Calculated properties

Formula & Space group & System & Functional & Computed energy gap [eV] & expt. \\
\hline
monoclinic Mg2Ge2PAs3 & No. 5 & - & HSE06 & 1.78 & - \\
hexagonal Sc2Si & No. 194 & - & r²SCAN & 0.00 & - \\
rhombohedral Na3MoO3F3 & No. 146 & - & MVS & 4.60 & - \\
tetragonal Ti2FeIr2CuGa2 & No. 115 & - & HISS & 0.00 & - \\
rock-salt TiN & Fm-3m & -2% biaxial strain in the (111) plane & HSE06 & 0.00 & unstrained TiN (rock-salt (B1), Fm-3m): band gap = 0 eV (a metal, no gap) \\
orthorhombic Li2SnS3 & No. 44 & - & r²SCAN & 1.99 & Li2SnS3 (C2/c): band gap = 2.38 eV \\
tetragonal Rb2AsI5 & No. 107 & - & PBEsol+D3(BJ) & 2.01 & - \\
trigonal GeSi2 & No. 164 & at 1 GPa & HSE06 & 1.09 & - \\
ScY2AlN4 & P2/m & - & PBEsol & 0.16 & - \\
Mg2Zn3Se4Te & Imm2 & - & AK13 & 2.84 & - \\
tetragonal ZrSe & No. 129 & - & HISS & 0.00 & - \\
rhombohedral Ca2GaAl & No. 160 & - & HSE06+D3(BJ) & 0.00 & - \\
Rb2TlI3 & Immm & -1.5% biaxial strain in the (001) plane & evGW0@r²SCAN & 5.61 & - \\
GaAl2PN2 & P3m1 & - & LDA & 0.00 & - \\
orthorhombic TiVP & No. 59 & - & HSE06 & 0.00 & - \\
tetragonal LaFe2Ge2 & No. 139 & +0.8% uniaxial strain along [100] & HSE06 & 0.00 & unstrained LaFe2Ge2 (I4/mmm): band gap = 0 eV (a metal, no gap) \\
trigonal Zr3S2Se4 & No. 164 & +1% biaxial strain in the (0001) plane & HSE06+D3(BJ) & 0.83 & - \\
tetragonal CaGa2Se4 & No. 97 & - & HSE06 & 2.67 & - \\
cubic CaLiYIn & No. 216 & - & HSE06 & 0.00 & - \\
tetragonal GaB2N2P & No. 119 & -1% biaxial strain in the (110) plane & optB88-vdW & 1.08 & - \\
B19 WIr & Pmma & - & HSE06 & 0.00 & - \\
orthorhombic Ta3Ga4 & No. 71 & - & HSE12 & 0.00 & - \\
delafossite CuInO2 & No. 166 & - & AM05 & 0.27 & - \\
3C-GeC & - & - & HSE06 & 2.41 & - \\